Calculated properties

ordered Ga0.5Al0.5P0.75Sb0.25 (Cmm2) was studied in vdW-DF3-opt2, where its V/N equals 22.6 Å³/atom.

Within r2SCAN+SOC, LuAl2Si2 (P-3m1) is found to have a V/N of 19.2 Å³/atom.

ordered In0.5Al0.5P0.75Sb0.25 (R3m) ((11-20)-plane biaxial strain: +1%) was studied in PET-OMat-S (machine-learned potential), where its V/N equals 26.1 Å³/atom.

ordered LiIn0.5Ga0.5Se2 (I-4) (at 6 GPa) was studied in B3LYP, where its V/N equals 22.7 Å³/atom.

Within DFT (PBEsol), ZnYGaSe2STe (P1) is found to have a V/N of 26.0 Å³/atom.

Within HSE03, CaCu4In (F-43m) (+0.75% uniaxial strain along [001]) is found to have a V/N of 16.2 Å³/atom.

Within PET-OMat-S (machine-learned potential), ordered Zr0.5Ti0.25Hf0.25N (P3m1) is found to have a V/N of 11.4 Å³/atom.

Within DFT (PBEsol), ZrNiCuSi2 (I-4m2) (uniaxial [100] strain of -1.2%) is found to have a V/N of 13.6 Å³/atom.

AcF2I (P-3m1) (uniaxial [1-100] strain of -0.8%) was studied in r2SCAN+D3(BJ), where its V/N equals 24.1 Å³/atom.

Within DFT-LDA, V7Rh (Im-3m) is found to have a V/N of 12.5 Å³/atom.

ordered BaS0.5Te0.5 (R-3m) was studied in PET-OMAD-S (machine-learned potential), where its V/N equals 36.5 Å³/atom.

ordered HgSe0.25Te0.75 (I-42m) was studied in HSE06 hybrid DFT, where its V/N equals 33.9 Å³/atom.

Sn3Ge4S3Se4 (R3m) was studied in BEEF-vdW (remark: doubtful: it relaxed to a cell whose proportions differ from the given one's by over 8%), where its V/N equals 26.1 Å³/atom.

Cu2SnTe3 (Imm2) (at 6 GPa) was studied in PET-OMat-S (machine-learned potential), where its V/N equals 26.5 Å³/atom.

MgSn3S2Se2 (R3m) was studied in HSEsol, where its V/N equals 23.6 Å³/atom.

Within DFT (PBEsol), AlLaPtAu (R3m) is found to have a V/N of 21.2 Å³/atom.

Within DFT-LDA, AgAuS2 (C2/m) (-1% uniaxial strain along [100]) is found to have a V/N of 18.4 Å³/atom.

Li2BaSiO4 (I-42m) was studied in SevenNet-l3i5 (machine-learned potential), where its V/N equals 12.8 Å³/atom. Experiment gives Li2BaSiO4 (P63cm) a volume of 12.55 Å³/atom (298 K, diffraction).

Within DFT-LDA, ordered Mg0.25Hg0.25Zn0.5Te (P3m1) is found to have a V/N of 30.3 Å³/atom.

TaS2 (Cm) was studied in r2SCAN+D3(BJ)-ATM+SOC, where its V/N equals 19.6 Å³/atom. As measured, TaS2 (Fmm2) has a volume of 35.06 Å³/atom (diffraction).

ZrV2C (Cmcm) was studied in optB88-vdW, where its V/N equals 12.9 Å³/atom.

Within r2SCAN+rVV10, Rb4HIBr2 (P2/m) is found to have a V/N of 40.3 Å³/atom.

Within DFT (PBEsol), BeZnGe2N4 (I-4) is found to have a V/N of 10.2 Å³/atom.

Within r2SCAN meta-GGA, NbNi5 (F-43m) (at 6 GPa) is found to have a V/N of 11.3 Å³/atom.